Simulation summary

formula; symmetry; system; theory; result; lab value
InGaAl2N4; Amm2; -1.5% biaxial strain in the (001) plane; HSE06; calculated smallest direct gap 2.919 eV; -
hexagonal ordered Mg0.5Cd0.5I; P63/mmc, #194; -; LDA; calculated smallest direct gap 1.829 eV; -
trigonal ordered Ga0.75Al0.25P0.25As0.75; P3m1, #156; -; LDA; calculated smallest direct gap 0.772 eV; -
CuBS2; I-42d; +1% biaxial strain in the (110) plane; MS-PBEl; calculated smallest direct gap 2.024 eV; unstrained CuBS2 (I-42d): band gap 3.61 eV (powder, UV-Vis diffuse reflectance)
tetragonal Sr2AlO3H; I4mm, #107; at 12 gigapascals; HSE06; calculated smallest direct gap 6.070 eV; -
trigonal CsAgSnCl6; P312, #149; shear strain of +2.25% between the [11-20] and [1-100] directions; HSE06; calculated smallest direct gap 3.316 eV; -
LiInTe2; P-3m1; -; r2SCAN; calculated smallest direct gap 1.186 eV; LiInTe2 (tetragonal, I-42d): band gap 1.5 eV (direct)
RbBe2F5; C2; +2.25% shear strain between [001] and [010]; HSE06; "calculated smallest direct gap 9.318 eV; energy relative to the unstrained cell 0.266 meV/atom; shear stress 0.254 GPa"; -
monoclinic SrZrPb2O7; C2, #5; -; MS2; calculated smallest direct gap 1.074 eV; -
orthorhombic ordered Cs0.5Rb0.5LiHgTe2; Cmm2, #35; -; r2SCAN+D3(BJ)-ATM; calculated smallest direct gap 1.987 eV; -
rhombohedral HgSiF6; R-3, #148; -; vdW-DF2; calculated smallest direct gap 2.951 eV; -
wurtzite BeS; -; (0001) biaxial strain, ε = -1%; TASK; calculated smallest direct gap 6.505 eV; -
33R-SiC; R3m; +0.5% biaxial strain in the (11-20) plane; HSE06; calculated smallest direct gap 4.103 eV; unstrained SiC (3C, F-43m): smallest direct gap 6.0 eV (298 K)
tetragonal ordered Mg0.4Hg0.2Zn0.4Te; I-4m2, #119; at 1.5 gigapascals; LDA; calculated smallest direct gap 1.059 eV; -
Cs2Na2HfTe4; C222; -; GW (G0W0 from r2SCAN); calculated smallest direct gap 3.762 eV; -
rhombohedral MgO; R3m, #160; -; HSE06; calculated smallest direct gap 5.231 eV; MgO (Fm-3m): band gap 7.8 eV
cubic K2HfTeO6; Fm-3m, #225; -; LDA; calculated smallest direct gap 2.445 eV; -
monoclinic ordered AuInS1.5Se0.5; C2, #5; -; r2SCAN; calculated smallest direct gap 1.815 eV; -
orthorhombic MgGaAlO4; Imma, #74; lattice fixed to that of MgInAlO4; r2SCAN; calculated smallest direct gap 3.803 eV; -
SnCdSe2; P-4m2; -; HSE06; calculated smallest direct gap 1.044 eV; -
tetragonal ordered NaAl0.5Ga0.5S2; I-42m, #121; lattice fixed to that of Na2AlGaSe4; r2SCAN-L; calculated smallest direct gap 2.877 eV; -
orthorhombic Al6PAs5; C222, #21; (001) biaxial strain, ε = -0.75%; HSE06; calculated smallest direct gap 2.129 eV; -
rhombohedral In6AlN7; R3m, #160; -; B3LYP+SOC; calculated smallest direct gap 1.184 eV; -
CsNbCl6; R-3; at 8 GPa; GLLB-SC; calculated smallest direct gap 3.672 eV; -